{"formula": "SrZnOTe", "sg": "P63mc", "xc": "Boltzmann equation in r2SCAN", "ratio of coherence conductivity κ_c to total lattice thermal conductivity κ_L at 300 K (BTE with the r2SCAN functional) [%]": 1.25, "κ_ph anisotropy (most conductive over least conductive direction) at T = 300 K in r2SCAN": 2.55, "lowest directional κ_L at 300 K (r2SCAN) [W m-1 K-1]": 2.31, "average frequency-normalised phonon broadening at 300 K at the r2SCAN level [%]": 1.5, "average κ_L at 300 K (BTE, r2SCAN) [W m-1 K-1]": 4.69}
{"formula": "Sc3InS6", "sg": "R3", "xc": "Boltzmann equation in r2SCAN", "ratio of coherence conductivity κ_c to total lattice thermal conductivity κ_L at 300 K (BTE with the r2SCAN functional) [%]": 10.04, "ratio of maximum to minimum directional lattice thermal conductivity at 300 K from the Boltzmann transport equation with the r2SCAN functional": 1.14, "lattice contribution to the thermal conductivity along the least conducting axis at 300 K, calculated by solving the BTE with the r²SCAN functional [W m-1 K-1]": 2.75, "average frequency-normalised phonon broadening at 300 K at the r2SCAN level [%]": 2.3, "average κ_L at 300 K (BTE, r2SCAN) [W m-1 K-1]": 2.88}
{"formula": "As1 Ca1 F1 Mg1 O4", "sg": "C2/c", "xc": "Boltzmann equation in r2SCAN", "ratio of coherence conductivity κ_c to total lattice thermal conductivity κ_L at 300 K (BTE with the r2SCAN functional) [%]": 23.46, "ratio of maximum to minimum directional lattice thermal conductivity at 300 K from the Boltzmann transport equation with the r2SCAN functional": 1.26, "lattice contribution to the thermal conductivity along the least conducting axis at 300 K, calculated by solving the BTE with the r²SCAN functional [W m-1 K-1]": 2.21, "⟨Γ/ω⟩ (phonon BTE, r2SCAN, 300 K) [%]": 3.95, "r2SCAN direction-averaged lattice thermal conductivity κ_L at 300 K [W m-1 K-1]": 2.45}
{"formula": "Nowotny–Juza LiMgAs", "xc": "Boltzmann equation in r2SCAN+rVV10", "ratio of coherence conductivity κ_c to total lattice thermal conductivity κ_L at 300 K (BTE with the r2SCAN functional) [%]": 1.03, "ratio of maximum to minimum directional lattice thermal conductivity at 300 K from the Boltzmann transport equation with the r2SCAN functional": 1.00, "lattice contribution to the thermal conductivity along the least conducting axis at 300 K, calculated by solving the BTE with the r²SCAN functional [W m-1 K-1]": 11.13, "⟨Γ/ω⟩ (phonon BTE, r2SCAN, 300 K) [%]": 1.42, "average lattice thermal conductivity at 300 K (r2SCAN+rVV10) [W m-1 K-1]": 11.13}
{"formula": "Cs4P2Se9", "sg": "C2/c", "xc": "Boltzmann equation in r2SCAN+rVV10", "ratio of coherence conductivity κ_c to total lattice thermal conductivity κ_L at 300 K (BTE with the r2SCAN functional) [%]": 40.70, "ratio of maximum to minimum directional lattice thermal conductivity at 300 K from the Boltzmann transport equation with the r2SCAN functional": 1.44, "lattice contribution to the thermal conductivity along the least conducting axis at 300 K, calculated by solving the BTE with the r²SCAN functional [W m-1 K-1]": 0.28, "⟨Γ/ω⟩ (phonon BTE, r2SCAN, 300 K) [%]": 5.41, "average κ_L at 300 K (BTE, r2SCAN) [W m-1 K-1]": 0.32}
{"formula": "Sc1 Se2", "sg": "C2/m", "xc": "Boltzmann equation in r2SCAN", "ratio of coherence conductivity κ_c to total lattice thermal conductivity κ_L at 300 K (BTE with the r2SCAN functional) [%]": 2.21, "ratio of maximum to minimum directional lattice thermal conductivity at 300 K from the Boltzmann transport equation with the r2SCAN functional": 2.73, "lattice contribution to the thermal conductivity along the least conducting axis at 300 K, calculated by solving the BTE with the r²SCAN functional [W m-1 K-1]": 2.80, "⟨Γ/ω⟩ (phonon BTE, r2SCAN, 300 K) [%]": 1.55, "average κ_L at 300 K (BTE, r2SCAN) [W m-1 K-1]": 5.76, "isotropically averaged lattice contribution to the thermal conductivity for a crystallite size of 50 nm at 300 K (DFT, r2SCAN) [W m-1 K-1]": 3.3}
{"formula": "zincite (zinc oxide)", "xc": "Boltzmann equation in r2SCAN", "ratio of coherence conductivity κ_c to total lattice thermal conductivity κ_L at 300 K (BTE with the r2SCAN functional) [%]": 0.00, "ratio of maximum to minimum directional lattice thermal conductivity at 300 K from the Boltzmann transport equation with the r2SCAN functional": 1.14, "lowest directional κ_L at 300 K (r2SCAN) [W m-1 K-1]": 46.6, "⟨Γ/ω⟩ (phonon BTE, r2SCAN, 300 K) [%]": 0.80, "average κ_L at 300 K (BTE, r2SCAN) [W m-1 K-1]": 48.80, "observed": "thermal conductivity 60 W/(m K) (wurtzite, 300 K)"}
{"formula": "ordered CaZr0.5Ti0.5GeO5", "sg": "P-1", "xc": "Boltzmann equation in r2SCAN", "ratio of coherence conductivity κ_c to total lattice thermal conductivity κ_L at 300 K (BTE with the r2SCAN functional) [%]": 19.19, "ratio of maximum to minimum directional lattice thermal conductivity at 300 K from the Boltzmann transport equation with the r2SCAN functional": 1.51, "lattice contribution to the thermal conductivity along the least conducting axis at 300 K, calculated by solving the BTE with the r²SCAN functional [W m-1 K-1]": 2.48, "average frequency-normalised phonon broadening at 300 K at the r2SCAN level [%]": 3.2, "average κ_L at 300 K (BTE, r2SCAN) [W m-1 K-1]": 3.20}
{"formula": "Al1 B1 Cu2 S4", "sg": "I-4", "xc": "Boltzmann equation in r2SCAN+rVV10", "ratio of coherence conductivity κ_c to total lattice thermal conductivity κ_L at 300 K (BTE with the r2SCAN functional) [%]": 1.78, "ratio of maximum to minimum directional lattice thermal conductivity at 300 K from the Boltzmann transport equation with the r2SCAN functional": 1.14, "lattice contribution to the thermal conductivity along the least conducting axis at 300 K, calculated by solving the BTE with the r²SCAN functional [W m-1 K-1]": 7.31, "⟨Γ/ω⟩ (phonon BTE, r2SCAN, 300 K) [%]": 1.81, "average lattice thermal conductivity at 300 K (r2SCAN+rVV10) [W m-1 K-1]": 7.7}
{"formula": "β-PbO", "sg": "Pbcm", "xc": "Boltzmann equation in r2SCAN+rVV10", "ratio of coherence conductivity κ_c to total lattice thermal conductivity κ_L at 300 K (BTE with the r2SCAN functional) [%]": 7.00, "maximum-to-minimum directional phonon thermal conductivity ratio at 300 K from vdW-corrected r²SCAN": 4.98, "lattice contribution to the thermal conductivity along the least conducting axis at 300 K, calculated by solving the BTE with the r²SCAN functional [W m-1 K-1]": 1.37, "mode-averaged phonon linewidth normalized by frequency at 300 K in r2SCAN with van der Waals corrections [%]": 3.9, "average κ_L at 300 K (BTE, r2SCAN) [W m-1 K-1]": 3.87, "observed": "PbO (phase not stated): thermal conductivity 2.77 W/(m K) (ceramic, 311 K, bulk density 7.98 g/cm3, not fully dense)"}
{"formula": "Ga2 Ge1 Te1", "sg": "I-42d", "xc": "Boltzmann equation in r2SCAN", "ratio of coherence conductivity κ_c to total lattice thermal conductivity κ_L at 300 K (BTE with the r2SCAN functional) [%]": 1.52, "ratio of maximum to minimum directional lattice thermal conductivity at 300 K from the Boltzmann transport equation with the r2SCAN functional": 1.10, "lattice contribution to the thermal conductivity along the least conducting axis at 300 K, calculated by solving the BTE with the r²SCAN functional [W m-1 K-1]": 9.18, "⟨Γ/ω⟩ (phonon BTE, r2SCAN, 300 K) [%]": 0.92, "average κ_L at 300 K (BTE, r2SCAN) [W m-1 K-1]": 9.81, "isotropically averaged lattice contribution to the thermal conductivity for a crystallite size of 20 nm at 300 K (DFT, r2SCAN) [W m-1 K-1]": 2.55}
{"formula": "NaAs", "sg": "P212121", "xc": "Boltzmann equation in r2SCAN", "ratio of coherence conductivity κ_c to total lattice thermal conductivity κ_L at 300 K (BTE with the r2SCAN functional) [%]": 26.26, "ratio of maximum to minimum directional lattice thermal conductivity at 300 K from the Boltzmann transport equation with the r2SCAN functional": 1.72, "lattice contribution to the thermal conductivity along the least conducting axis at 300 K, calculated by solving the BTE with the r²SCAN functional [W m-1 K-1]": 0.63, "⟨Γ/ω⟩ (phonon BTE, r2SCAN, 300 K) [%]": 5.33, "average κ_L at 300 K (BTE, r2SCAN) [W m-1 K-1]": 0.79}
{"formula": "In4 S4 Sn1", "sg": "Pa-3", "xc": "Boltzmann equation in r2SCAN", "ratio of coherence conductivity κ_c to total lattice thermal conductivity κ_L at 300 K (BTE with the r2SCAN functional) [%]": 3.74, "ratio of maximum to minimum directional lattice thermal conductivity at 300 K from the Boltzmann transport equation with the r2SCAN functional": 1.00, "lattice contribution to the thermal conductivity along the least conducting axis at 300 K, calculated by solving the BTE with the r²SCAN functional [W m-1 K-1]": 4.37, "⟨Γ/ω⟩ (phonon BTE, r2SCAN, 300 K) [%]": 1.18, "r2SCAN direction-averaged lattice thermal conductivity κ_L at 300 K [W m-1 K-1]": 4.37}
{"formula": "Cd1 Sb2 Si1", "sg": "I-42d", "xc": "Boltzmann equation in r2SCAN+rVV10", "ratio of coherence conductivity κ_c to total lattice thermal conductivity κ_L at 300 K (BTE with the r2SCAN functional) [%]": 1.69, "ratio of maximum to minimum directional lattice thermal conductivity at 300 K from the Boltzmann transport equation with the r2SCAN functional": 1.12, "lattice contribution to the thermal conductivity along the least conducting axis at 300 K, calculated by solving the BTE with the r²SCAN functional [W m-1 K-1]": 5.45, "⟨Γ/ω⟩ (phonon BTE, r2SCAN, 300 K) [%]": 1.00, "average κ_L at 300 K (BTE, r2SCAN) [W m-1 K-1]": 5.88}
{"formula": "Ca2 Na2 O6 Te1", "sg": "C2/m", "xc": "Boltzmann equation in r2SCAN", "ratio of coherence conductivity κ_c to total lattice thermal conductivity κ_L at 300 K (BTE with the r2SCAN functional) [%]": 5.41, "ratio of maximum to minimum directional lattice thermal conductivity at 300 K from the Boltzmann transport equation with the r2SCAN functional": 2.50, "lattice contribution to the thermal conductivity along the least conducting axis at 300 K, calculated by solving the BTE with the r²SCAN functional [W m-1 K-1]": 2.79, "⟨Γ/ω⟩ (phonon BTE, r2SCAN, 300 K) [%]": 3.21, "average κ_L at 300 K (BTE, r2SCAN) [W m-1 K-1]": 5.20, "isotropically averaged lattice contribution to the thermal conductivity for a crystallite size of 20 nm at 300 K (DFT, r2SCAN) [W m-1 K-1]": 2.23}
{"formula": "O9 Ta3 Y1", "sg": "P2_1/m", "xc": "Boltzmann equation in r2SCAN", "ratio of coherence conductivity κ_c to total lattice thermal conductivity κ_L at 300 K (BTE with the r2SCAN functional) [%]": 10.06, "ratio of maximum to minimum directional lattice thermal conductivity at 300 K from the Boltzmann transport equation with the r2SCAN functional": 1.86, "lattice contribution to the thermal conductivity along the least conducting axis at 300 K, calculated by solving the BTE with the r²SCAN functional [W m-1 K-1]": 4.40, "average frequency-normalised phonon broadening at 300 K at the r2SCAN level [%]": 2.2, "r2SCAN direction-averaged lattice thermal conductivity κ_L at 300 K [W m-1 K-1]": 5.87}
{"formula": "Hg1 Te3 Zn2", "sg": "Cc", "xc": "Boltzmann equation in r2SCAN", "ratio of coherence conductivity κ_c to total lattice thermal conductivity κ_L at 300 K (BTE with the r2SCAN functional) [%]": 5.81, "ratio of maximum to minimum directional lattice thermal conductivity at 300 K from the Boltzmann transport equation with the r2SCAN functional": 1.30, "lattice contribution to the thermal conductivity along the least conducting axis at 300 K, calculated by solving the BTE with the r²SCAN functional [W m-1 K-1]": 1.52, "⟨Γ/ω⟩ (phonon BTE, r2SCAN, 300 K) [%]": 2.34, "r2SCAN direction-averaged lattice thermal conductivity κ_L at 300 K [W m-1 K-1]": 1.76}
{"formula": "Ca2 Cl1 P1", "sg": "R-3m", "xc": "Boltzmann equation in r2SCAN+rVV10", "ratio of coherence conductivity κ_c to total lattice thermal conductivity κ_L at 300 K (BTE with the r2SCAN functional) [%]": 4.38, "maximum-to-minimum directional phonon thermal conductivity ratio at 300 K from vdW-corrected r²SCAN": 1.61, "lattice thermal conductivity along the least conductive direction at 300 K (dispersion-corrected r2SCAN) [W m-1 K-1]": 2.00, "mode-averaged phonon linewidth normalized by frequency at 300 K in r2SCAN with van der Waals corrections [%]": 2.8, "average κ_L at 300 K (BTE, r2SCAN) [W m-1 K-1]": 2.81}
{"formula": "ordered SnSe0.5S0.5", "sg": "Pmc2_1", "xc": "Boltzmann equation in r2SCAN+rVV10", "ratio of coherence conductivity κ_c to total lattice thermal conductivity κ_L at 300 K (BTE with the r2SCAN functional) [%]": 5.00, "ratio of maximum to minimum directional lattice thermal conductivity at 300 K from the Boltzmann transport equation with the r2SCAN functional": 2.71, "lattice contribution to the thermal conductivity along the least conducting axis at 300 K, calculated by solving the BTE with the r²SCAN functional [W m-1 K-1]": 1.15, "⟨Γ/ω⟩ (phonon BTE, r2SCAN, 300 K) [%]": 2.10, "average κ_L at 300 K (BTE, r2SCAN) [W m-1 K-1]": 1.86}
{"formula": "orthorhombic calcium hafnate", "sg": "Pnma", "xc": "Boltzmann equation in r2SCAN", "ratio of coherence conductivity κ_c to total lattice thermal conductivity κ_L at 300 K (BTE with the r2SCAN functional) [%]": 10.00, "ratio of maximum to minimum directional lattice thermal conductivity at 300 K from the Boltzmann transport equation with the r2SCAN functional": 1.17, "lowest directional κ_L at 300 K (r2SCAN) [W m-1 K-1]": 4.50, "⟨Γ/ω⟩ (phonon BTE, r2SCAN, 300 K) [%]": 2.30, "average κ_L at 300 K (BTE, r2SCAN) [W m-1 K-1]": 4.93}
{"formula": "antifluorite magnesium germanide", "xc": "Boltzmann equation in r2SCAN", "ratio of coherence conductivity κ_c to total lattice thermal conductivity κ_L at 300 K (BTE with the r2SCAN functional) [%]": 2.00, "ratio of maximum to minimum directional lattice thermal conductivity at 300 K from the Boltzmann transport equation with the r2SCAN functional": 1.00, "lattice contribution to the thermal conductivity along the least conducting axis at 300 K, calculated by solving the BTE with the r²SCAN functional [W m-1 K-1]": 10.14, "⟨Γ/ω⟩ (phonon BTE, r2SCAN, 300 K) [%]": 1.10, "r2SCAN direction-averaged lattice thermal conductivity κ_L at 300 K [W m-1 K-1]": 10.1, "observed": "thermal conductivity 6.6 W/(m K) (300 K)"}
{"formula": "In1 Sb1 Se4", "sg": "P2/m", "xc": "Boltzmann equation in r2SCAN+rVV10", "ratio of coherence conductivity κ_c to total lattice thermal conductivity κ_L at 300 K (BTE with the r2SCAN functional) [%]": 2.00, "⟨Γ/ω⟩ (phonon BTE, r2SCAN, 300 K) [%]": 2.00}
{"formula": "MoSeS (molybdenum sulfide selenide)", "sg": "P-3m1", "xc": "Boltzmann equation in r2SCAN+rVV10", "ratio of coherence conductivity κ_c to total lattice thermal conductivity κ_L at 300 K (BTE with the r2SCAN functional) [%]": 0.07, "ratio of maximum to minimum directional lattice thermal conductivity at 300 K from the Boltzmann transport equation with the r2SCAN functional": 38.64, "lattice contribution to the thermal conductivity along the least conducting axis at 300 K, calculated by solving the BTE with the r²SCAN functional [W m-1 K-1]": 1.69, "⟨Γ/ω⟩ (phonon BTE, r2SCAN, 300 K) [%]": 0.26, "average κ_L at 300 K (BTE, r2SCAN) [W m-1 K-1]": 44.14}
{"formula": "Ge1 Na2 O4 Zn1", "sg": "Pc", "xc": "Boltzmann equation in r2SCAN+rVV10", "ratio of coherence conductivity κ_c to total lattice thermal conductivity κ_L at 300 K (BTE with the r2SCAN functional) [%]": 6.03, "ratio of maximum to minimum directional lattice thermal conductivity at 300 K from the Boltzmann transport equation with the r2SCAN functional": 1.53, "lattice contribution to the thermal conductivity along the least conducting axis at 300 K, calculated by solving the BTE with the r²SCAN functional [W m-1 K-1]": 4.97, "⟨Γ/ω⟩ (phonon BTE, r2SCAN, 300 K) [%]": 2.25, "average lattice thermal conductivity at 300 K (r2SCAN+rVV10) [W m-1 K-1]": 6.38}
{"formula": "CaSeO3 (calcium selenite)", "sg": "P2_1/c", "xc": "Boltzmann equation in r2SCAN", "ratio of coherence conductivity κ_c to total lattice thermal conductivity κ_L at 300 K (BTE with the r2SCAN functional) [%]": 13.06, "ratio of maximum to minimum directional lattice thermal conductivity at 300 K from the Boltzmann transport equation with the r2SCAN functional": 1.59, "lowest directional κ_L at 300 K (r2SCAN) [W m-1 K-1]": 2.13, "⟨Γ/ω⟩ (phonon BTE, r2SCAN, 300 K) [%]": 2.63, "average κ_L at 300 K (BTE, r2SCAN) [W m-1 K-1]": 2.92}
{"formula": "Ca2Sn", "sg": "Pnma", "xc": "Boltzmann equation in r2SCAN", "ratio of coherence conductivity κ_c to total lattice thermal conductivity κ_L at 300 K (BTE with the r2SCAN functional) [%]": 8.73, "κ_ph anisotropy (most conductive over least conductive direction) at T = 300 K in r2SCAN": 1.27, "lowest directional κ_L at 300 K (r2SCAN) [W m-1 K-1]": 1.29, "average frequency-normalised phonon broadening at 300 K at the r2SCAN level [%]": 2.2, "average κ_L at 300 K (BTE, r2SCAN) [W m-1 K-1]": 1.45}
{"formula": "N8 Ra1 Si6", "sg": "Imm2", "xc": "Boltzmann equation in r2SCAN", "ratio of coherence conductivity κ_c to total lattice thermal conductivity κ_L at 300 K (BTE with the r2SCAN functional) [%]": 1.16, "⟨Γ/ω⟩ (phonon BTE, r2SCAN, 300 K) [%]": 0.42, "r2SCAN direction-averaged lattice thermal conductivity κ_L at 300 K [W m-1 K-1]": 26.3}
{"formula": "cubic cadmium peroxide", "xc": "Boltzmann equation in r2SCAN", "ratio of coherence conductivity κ_c to total lattice thermal conductivity κ_L at 300 K (BTE with the r2SCAN functional) [%]": 3.28, "ratio of maximum to minimum directional lattice thermal conductivity at 300 K from the Boltzmann transport equation with the r2SCAN functional": 1.00, "lattice contribution to the thermal conductivity along the least conducting axis at 300 K, calculated by solving the BTE with the r²SCAN functional [W m-1 K-1]": 9.78, "⟨Γ/ω⟩ (phonon BTE, r2SCAN, 300 K) [%]": 1.90, "r2SCAN direction-averaged lattice thermal conductivity κ_L at 300 K [W m-1 K-1]": 9.78}
{"formula": "ordered AgIn0.5Ga0.5Se2", "sg": "I-4", "xc": "Boltzmann equation in r2SCAN", "ratio of coherence conductivity κ_c to total lattice thermal conductivity κ_L at 300 K (BTE with the r2SCAN functional) [%]": 16.74, "ratio of maximum to minimum directional lattice thermal conductivity at 300 K from the Boltzmann transport equation with the r2SCAN functional": 1.10, "lattice contribution to the thermal conductivity along the least conducting axis at 300 K, calculated by solving the BTE with the r²SCAN functional [W m-1 K-1]": 0.63, "⟨Γ/ω⟩ (phonon BTE, r2SCAN, 300 K) [%]": 5.87, "average κ_L at 300 K (BTE, r2SCAN) [W m-1 K-1]": 0.67}
{"formula": "HgCd3Te4", "sg": "P-43m", "xc": "Boltzmann equation in r2SCAN+rVV10", "ratio of coherence conductivity κ_c to total lattice thermal conductivity κ_L at 300 K (BTE with the r2SCAN functional) [%]": 7.79, "ratio of maximum to minimum directional lattice thermal conductivity at 300 K from the Boltzmann transport equation with the r2SCAN functional": 1.00, "lattice contribution to the thermal conductivity along the least conducting axis at 300 K, calculated by solving the BTE with the r²SCAN functional [W m-1 K-1]": 1.25, "⟨Γ/ω⟩ (phonon BTE, r2SCAN, 300 K) [%]": 4.11, "average κ_L at 300 K (BTE, r2SCAN) [W m-1 K-1]": 1.25}
{"formula": "Ho2 Mg1 O6 Ti1", "sg": "P2_1/c", "xc": "Boltzmann equation in r2SCAN", "ratio of coherence conductivity κ_c to total lattice thermal conductivity κ_L at 300 K (BTE with the r2SCAN functional) [%]": 9.88, "ratio of maximum to minimum directional lattice thermal conductivity at 300 K from the Boltzmann transport equation with the r2SCAN functional": 1.09, "lowest directional κ_L at 300 K (r2SCAN) [W m-1 K-1]": 4.82, "⟨Γ/ω⟩ (phonon BTE, r2SCAN, 300 K) [%]": 2.52, "average κ_L at 300 K (BTE, r2SCAN) [W m-1 K-1]": 5.01}
{"formula": "AgO", "sg": "P21/c", "xc": "Boltzmann equation in r2SCAN", "ratio of coherence conductivity κ_c to total lattice thermal conductivity κ_L at 300 K (BTE with the r2SCAN functional) [%]": 2.45, "ratio of maximum to minimum directional lattice thermal conductivity at 300 K from the Boltzmann transport equation with the r2SCAN functional": 1.56, "lattice contribution to the thermal conductivity along the least conducting axis at 300 K, calculated by solving the BTE with the r²SCAN functional [W m-1 K-1]": 5.31, "⟨Γ/ω⟩ (phonon BTE, r2SCAN, 300 K) [%]": 1.40, "average κ_L at 300 K (BTE, r2SCAN) [W m-1 K-1]": 6.68, "isotropically averaged lattice contribution to the thermal conductivity for a crystallite size of 20 nm at 300 K (DFT, r2SCAN) [W m-1 K-1]": 3.69}